{"formula": "AlCo4Ti5", "sg": "P4/mmm", "case": "(110) slab, 8.1 Å thick film", "xc": "MACE-MPA-0 (machine-learned potential)", "surface formation energy [J/m^2]": 1.8}
{"formula": "Co3Ga", "sg": "I4/mmm", "xc": "r2SCAN+rVV10", "net magnetic moment μ [Bohr magnetons per atom]": 1.2}
{"formula": "Ga5Rh6Sc", "sg": "Cmmm", "xc": "r2SCAN meta-GGA", "a [Å]": 4.283, "length of lattice vector b [Å]": 12.83, "unit-cell edge length c [Å]": 6.083, "density [g cm⁻³]": 10.04, "mean NN distance [Å]": 2.591, "shortest interatomic contact [Å]": 2.568}
{"formula": "CSi6Sn3", "sg": "Imm2", "xc": "optB86b-vdW", "average DOS within approximately ±0.2 eV of the Fermi level [states/eV per atom]": 0.123}
{"formula": "Y4GeBiSe2", "sg": "P2/m", "case": "Sn substituting for Bi, 1 in 4", "xc": "r2SCAN meta-GGA", "a [Å]": 7.264, "length of lattice vector b [Å]": 4.211, "unit-cell edge length c [Å]": 7.336, "mean dopant–neighbour distance over the 6 closest atoms [Å]": 2.978, "relative change in volume per atom [%]": -0.068}
{"formula": "VFe2Pd6", "sg": "Fmmm", "case": "(010) surface, 11.2 Å film", "xc": "r2SCAN meta-GGA", "remark": "doubtful", "work function [eV]": 4.5}
{"formula": "As2Nb", "sg": "C2/m", "case": "Li-for-As substitution (8-fold site), 1 of 24 replaced", "xc": "r2SCAN meta-GGA", "ΔE_sub [eV]": 2.2}
{"formula": "Se4SnTi", "sg": "P2/c", "case": "two-dimensional (2D) nanosheet, layer number N = 1", "xc": "MGGAC", "electron affinity [eV]": 5.6}
{"formula": "BiLaO4", "sg": "C2/c", "case": "(001) slab, 6.2 Å thick film", "xc": "GGA-PBEsol", "surface formation energy [J/m^2]": 1.0}
{"formula": "AlRbS2", "sg": "Ama2", "xc": "SevenNet-0+D3(BJ) (machine-learned potential)", "modulus of rigidity (Hill average) [GPa]": 4.24, "VRH-averaged elastic modulus E [GPa]": 11.41, "Hill-averaged Poisson ratio": 0.344, "longitudinal sound speed in the polycrystalline material [km s⁻¹]": 2.724, "transverse sound velocity v_t of the polycrystalline aggregate [km s⁻¹]": 1.329, "Θ_D (elastic) [K]": 142.3}
{"formula": "ordered Si0.5Sn0.5", "sg": "P-3m1", "case": "P-for-Si substitution (next to 4 Sn), P doping level: 25%", "xc": "r2SCAN meta-GGA", "a [Å]": 4.309, "unit-cell edge length c [Å]": 13.61, "mean dopant–neighbour distance over the 4 closest atoms [Å]": 2.598, "relative change in volume per atom [%]": 0.727}
{"formula": "Ba2InPt2", "sg": "C2/c", "case": "(100) slab, 10.1 Å thick film", "xc": "GGA-PBEsol", "work function [eV]": 2.4}
{"formula": "TaVRuAl", "sg": "F-43m", "xc": "r2SCAN meta-GGA", "a [Å]": 6.221}
{"formula": "BiPSc2", "sg": "P63/mmc", "case": "(11-20) slab, 5.7 Å thick film", "xc": "HSE06 hybrid DFT", "ionization energy [eV]": 4.4}
{"formula": "Al3B2Ru4", "sg": "P4/mmm", "case": "neutral B vacancy defect, 36-atom supercell, referenced to the pure elements", "xc": "r2SCAN+SOC", "remark": "doubtful: it includes the strain energy of another functional's geometry", "E_form [eV]": 1.7}
{"formula": "ordered Cd0.875Hg0.125S", "sg": "P3m1", "case": "neutral S vacancy defect (site 8 of 8), 48-atom supercell, referenced to the pure elements", "xc": "HSE06 hybrid DFT", "remark": "doubtful: it includes the strain energy of another functional's geometry", "E_form [eV]": 2.4}
{"formula": "ε-GaSe", "measured": "band gap = 2.03 eV (300 K, quoted from Bube 1960)", "xc": "HSE06+D3(BJ)", "calculated widest DOS gap near the Fermi level E_F [eV]": 1.811, "calculated energy gap between occupied and unoccupied states [eV]": 1.811}
{"formula": "F6NiSn2", "case": "two-dimensional (2D) nanosheet", "xc": "r2SCAN meta-GGA", "ionization energy [eV]": 7.1}
{"formula": "Nb2Cr3Al", "sg": "R-3m", "case": "neutral Nb-on-Al antisite, 24-atom cell", "xc": "DFT-LDA", "average DOS within approximately ±0.4 eV of the Fermi level [states/eV per atom]": 0.743}
{"formula": "Co12GaGe2Nb8Si", "sg": "P3m1", "xc": "r2SCAN meta-GGA", "calculated E_g [eV]": 0.0}
{"formula": "CuTiGe", "sg": "Pnma", "case": "(010) surface, 9.5 Å film", "xc": "vdW-DF3-opt2", "remark": "doubtful: it includes the strain energy of another functional's geometry", "surface formation energy [J/m^2]": 2.0}
{"formula": "Pb5Se2Sn2Te5", "sg": "Cm", "case": "Al-for-Sn substitution (next to 3 Se and 3 Te), 1 of 6 replaced", "xc": "r2SCAN meta-GGA", "a [Å]": 7.796, "length of lattice vector b [Å]": 4.507, "unit-cell edge length c [Å]": 25.83, "mean dopant–neighbour distance over the 6 closest atoms [Å]": 2.859, "relative change in volume per atom [%]": -0.896}
{"formula": "Cu4Pd8Y", "sg": "C2/m", "case": "neutral Cu vacancy defect, 26-atom supercell, referenced to the pure elements", "xc": "r2SCAN+D3(BJ)", "remark": "doubtful: it includes the strain energy of another functional's geometry", "E_form [eV]": 1.5}
{"formula": "Hg5SeTe4", "sg": "I-4", "case": "Ga substituting for Hg (next to 4 Te), 1 in 15", "xc": "r2SCAN meta-GGA", "a [Å]": 10.26, "unit-cell edge length c [Å]": 6.488, "mean dopant–neighbour distance over the 4 closest atoms [Å]": 2.671, "relative change in volume per atom [%]": -0.146}